Experiment gives NdO4P (P21/c) a bulk modulus of 127 GPa (polycrystal). We ran r²SCAN on monazite NdO₄P and found that its compression modulus is 126 GPa.
When GaMg₅Zn (P4/mmm, #123) is calculated with r²SCAN, the compression modulus is 44 GPa.
When CNbPTi (P6̄m2, #187) is calculated with r²SCAN, the compression modulus is 218 GPa.
When GaIrTi₂ (Cmmm, #65) is calculated with r²SCAN, the compression modulus is 180 GPa.
We ran r2SCAN+U on Co2ZrGe4O12 (P4/nbm) and found that its compression modulus is 149 GPa.
When Chevrel-phase YMo6S8 (R-3) is calculated with r²SCAN, the compression modulus is 95 GPa.
We ran r²SCAN on Cu₉LaMg₂ (P6₃/mmc, #194) and found that its compression modulus is 106 GPa.
When Au₂Pd₃Zn₂ (C2/m, #12) is calculated with r²SCAN, the compression modulus is 148 GPa.
We ran r2SCAN+rVV10 on ordered Sr₀.₅Ca₀.₅SbAs (Pm, #6) and found that its compression modulus is 44 GPa.
When BaGeZn (P6̄m2, #187) is calculated with r²SCAN, the compression modulus is 45 GPa.
We ran r²SCAN on CuSc₂Y (Cmcm, #63) and found that its compression modulus is 62 GPa.
We ran r²SCAN on filled skutterudite LaFe4As12 (Im-3) and found that its compression modulus is 121 GPa.
When Ge₃La₂Rh₄Ti (P4̄m2, #115) is calculated with r²SCAN, the compression modulus is 139 GPa.
We ran r2SCAN+rVV10 on BrCF₃ (P2₁/c, #14) and found that its compression modulus is 9 GPa.
We ran r2SCAN+U on C-type FeO₉P₃ and found that its compression modulus is 57 GPa.
We ran r²SCAN on Ba₄Bi₃MnO₁₂ (Im3̄m, #229) and found that its compression modulus is 131 GPa.